How well do first-principles methods describe PdBr2 (C2/c)?

Volume
- calculated, rev-vdW-DF2: 27.29 Å³/atom
- calculated, r2SCAN+rVV10: 26.8 Å³/atom
- calculated, LDA: 24.24 Å³/atom
- calculated, PBE+D3(BJ): 26.79 Å³/atom
- experiment: 27.39 Å³/atom (diffraction)